Computed values

formula, space group, system, method, remark, enthalpy of formation [eV atom⁻¹], experimental value
MgGaAlSe2STe, "P1, no. 1", -, DFT (LDA), doubtful: it includes the strain energy of another functional's geometry, -0.82, -
AgCuTl2S4, "I-4, no. 82", -, r²SCAN+D4, -, -0.32, -
Zr2PdAl3, R-3m, -, rev-vdW-DF2, -, -0.69, -
BaRhCoP2, "I-4m2, no. 119", -, PET-OMat-S (machine-learned potential), -, -0.89, -
LiScI4, "P2/m, no. 10", -, PET-OMAD-S+D3(BJ) (machine-learned potential), -, -1.59, -
GaAlB2N4, "R3m, no. 160", -, DFT-r2SCAN, -, -0.88, -
Sb4Al4NAs7, "R3m, no. 160", -, N12, -, 0.05, -
BiSbGeO5, "Cm, no. 8", -, MACE-MPA-0 (machine-learned potential), -, -1.59, -
Li6PN, "P-3m1, no. 164", "m/n superlattice, m = 2, n = 2", PBEsol+D3(BJ), -, -0.54, -
Li2MgBr3Cl, "Amm2, no. 38", -, DFT-r2SCAN, -, -1.90, -
V3Co6Zn2Ga, Immm, -, DFT-r2SCAN, -, -0.20, -
MgAg5, "F-43m, no. 216", -, DFT-r2SCAN, -, 0.05, -
Cu2BiAlOSe3, "P1, no. 1", -, DFT (LDA), -, -0.64, -
ScLa, P-6m2, -, DFT-PBEsol, -, 0.11, -
Ag2CuSnS4, Fmm2, -, optB86b-vdW, doubtful: it includes the strain energy of another functional's geometry, -0.30, -
FrLuTe2, P63/mmc, -, DFT-r2SCAN, -, -1.54, -
SrSc2O4, "P21/m, no. 11", -, SevenNet-0 (machine-learned potential), -, -3.38, -
PdGaSn, "F-43m, no. 216", -, r²SCAN+D3(BJ)-ATM, -, -0.40, -
Na3MoO3F3, "R3, no. 146", -, DFT-PBEsol, -, -2.45, -
ordered Sn0.5Ge0.125Si0.375, "R3m, no. 160", -, DFT (LDA), -, 0.17, -
GaIn3P3Sb, "Cm, no. 8", -, DFT-HSE06, -, -0.23, -
TiMo3S5Te3, P3m1, -, DFT (LDA), doubtful: it includes the strain energy of another functional's geometry, -0.82, -
TaNb2Pt3Al6, "Cmmm, no. 65", -, DFT-r2SCAN, -, -0.67, -
pyrite-type TiO2, -, -, OFR2, -, -2.99, "TiO2 (P42/mnm): formation enthalpy = -943.9 kJ/mol (298 K, CODATA review of thermochemical data)"
TaMo3CN, "Cm, no. 8", -, PET-OMat-S (machine-learned potential), -, -0.29, -
Ca2AgAlS4, "I-42m, no. 121", -, DFT-r2SCAN, -, -1.53, -
CoPtAl5, Cm, -, MACE-MPA-0 (machine-learned potential), -, -0.37, -
BaAu2O4, I41/a, -, DFT-r2SCAN, -, -1.22, -
Sr2MgCdAl8, "Immm, no. 71", -, DFT-PBEsol, -, -0.11, -
Mg3Ir2ZnSi2, "P3m1, no. 156", -, rVV10, -, -0.50, -
NiCuTe, F-43m, -, DFT-r2SCAN, -, -0.07, -
Li2HgSiS2Se2, "Fmm2, no. 42", -, DFT-HSE06, -, -0.89, -